* Cs2BeO2 (C2/m): HSE06 hybrid DFT calculated minimum direct band gap 3.837 eV
* orthorhombic KO (Cmce): HSE06 hybrid DFT calculated minimum direct band gap 4.080 eV
* monoclinic In2Sb4Te9 (Cm), isolated sheet, 2 layers thick: HSE06+D3 calculated minimum direct band gap 0.733 eV, directionally averaged hole effective mass (harmonic mean) 0.396 m_0
* Al4CO4 (Cmc21): rSCAN calculated minimum direct band gap 4.472 eV
* tetragonal NaBaAgSnSe4(100) surface (I-4), thickness t = 14.8 Å: N12-SX calculated minimum direct band gap 2.083 eV
* trigonal Ba2SrSb2 (P-3m1): GGA-PBEsol calculated minimum direct band gap 0.577 eV
* orthorhombic Bi2OSF2(110) surface (Pmc21), thickness t = 10.3 Å: HISS+SOC calculated minimum direct band gap 3.187 eV
* tetragonal Li2AgAsS4(100) surface (I-42m), thickness t = 5.5 Å: HSE06 hybrid DFT calculated minimum direct band gap 3.178 eV
* LiYF4 (I41/a), (001) surface, 10.7 Å film: GW (G0W0@r2SCAN) (remark: doubtful) calculated minimum direct band gap 11.27 eV; vs experiment: bulk LiYF4 (scheelite, I41/a): band gap = 10.3 eV (single crystal)
* hexagonal Sr3CoC3N3 (P63/m): HSE06 hybrid DFT calculated minimum direct band gap 2.057 eV
* trigonal KBiS2(11-20) surface (P-3m1), thickness t = 8.1 Å: optB86b-vdW calculated minimum direct band gap 1.923 eV; vs experiment: bulk KBiS2 (alloy, Fm-3m): band gap = 1.23 eV (diffuse reflectance)
* Ga4P3Sb (I-42m), (100) surface, 8.4 Å film: HSE06 hybrid DFT (remark: doubtful: the cells may differ in a second way, such as a distortion that only some of them made, so their differences needn't come from the stated change) calculated minimum direct band gap 0.618 eV